Formula & Space group & Functional & Atomic volume [Å³ per atom] & experiment \\
\hline
Mg$_2$ZnCl$_6$ (magnesium zinc chloride) & P$\bar{3}$1m & DFT-r2SCAN & 22.9 & - \\
Cs3LuAs2 & Immm & r²SCAN+rVV10 & 49.8 & - \\
B$_{2}$C$_{2}$Tm & No. 127 & DFT-r2SCAN & 9.8 & volume 9.86 Å³/atom (diffraction) \\
Cs2Ag3Te2F & C2/m & r²SCAN+rVV10 & 29.5 & - \\
RuSi$_4$P$_4$ & P1 & r²SCAN+rVV10 & 16.7 & - \\
Ba2O(CO3) & Fmm2 & DFT-r2SCAN & 16.9 & - \\
Rb2Pt & Fm-3m & rev-vdW-DF2 & 39.9 & - \\
CsSb$_4$O$_6$I & P6/mmm & optB86b-vdW & 23.5 & - \\